DFT results

formula, symmetry, case, theory, result, lab value
L12 Co₃Al, -, -, DFT-r2SCAN, lattice parameter a 3.587 angstrom; density 7.333 g cm⁻³; ⟨d_NN⟩ 2.536 angstrom; average distance from Co to its 12 nearest neighbors 2.536 angstrom, -
Ba₂Cu₂STeSe, Cm, under biaxial strain of +2% in the (001) plane, DFT-HSE06, lattice parameter a 12.92 angstrom; b 4.383 angstrom; lattice parameter c 7.900 angstrom; density 5.662 g cm⁻³; ⟨d_NN⟩ 2.644 angstrom; shortest Ba–X distance (X in the first shell) 3.015 angstrom, -
Mg₃ZnO₄, P6̄m2, at 1.5 gigapascals, DFT-r2SCAN, lattice parameter a 3.465 angstrom; lattice parameter c 8.413 angstrom; density 3.841 g cm⁻³; ⟨d_NN⟩ 2.000 angstrom; shortest Mg–X distance (X in the first shell) 2.000 angstrom; longest Mg–X distance (X = first-shell neighbor) 2.106 angstrom, -
MgCuVO₄, Cmcm, -, DFT-r2SCAN, lattice parameter a 5.700 angstrom; b 8.626 angstrom; lattice parameter c 6.244 angstrom; density 4.387 g cm⁻³; ⟨d_NN⟩ 1.808 angstrom; average distance from Cu to its 4 nearest neighbors 2.045 angstrom, "a = 5.693, b = 8.706, c = 6.279 Å (single crystal, single-crystal X-ray diffraction, on the paper's own axes)"
MoAlSb, I4mm, -, DFT-r2SCAN, lattice parameter a 3.453 angstrom; lattice parameter c 8.577 angstrom; density 7.947 g cm⁻³; ⟨d_NN⟩ 2.770 angstrom, -
BN, P-6m2, +1.5% uniaxial strain along [0001], r²SCAN+rVV10, lattice parameter a 2.500 angstrom; density 2.305 g cm⁻³; ⟨d_NN⟩ 1.444 angstrom; shortest B–X distance (X in the first shell) 1.444 angstrom; longest B–X distance (X = first-shell neighbor) 1.444 angstrom; mean transverse strain ε_trans 0.001 %, "unstrained BN (zincblende, F-43m): density 3.49 g/cm³ (ceramic, sintered compact); unstrained BN (α, hexagonal, P-6m2): a = 2.504, c = 6.661 Å"
BaSrO₄, Cmmm, under biaxial strain of +1% in the (100) plane, DFT-r2SCAN, lattice parameter a 5.193 angstrom; b 6.830 angstrom; lattice parameter c 5.273 angstrom; density 5.130 g cm⁻³; ⟨d_NN⟩ 1.882 angstrom; shortest Sr–X distance (X in the first shell) 2.668 angstrom, -
GaS, R3̄m, -, r²SCAN+D3(BJ), lattice parameter a 3.587 angstrom; lattice parameter c 23.24 angstrom; density 3.916 g cm⁻³; ⟨d_NN⟩ 2.329 angstrom; average distance from S to its 3 nearest neighbors 2.329 angstrom, "a = 3.605, c = 23.45 Å (3-layer polytype, powder X-ray diffraction); GaS (P63/mmc): density 3910 kg/m³"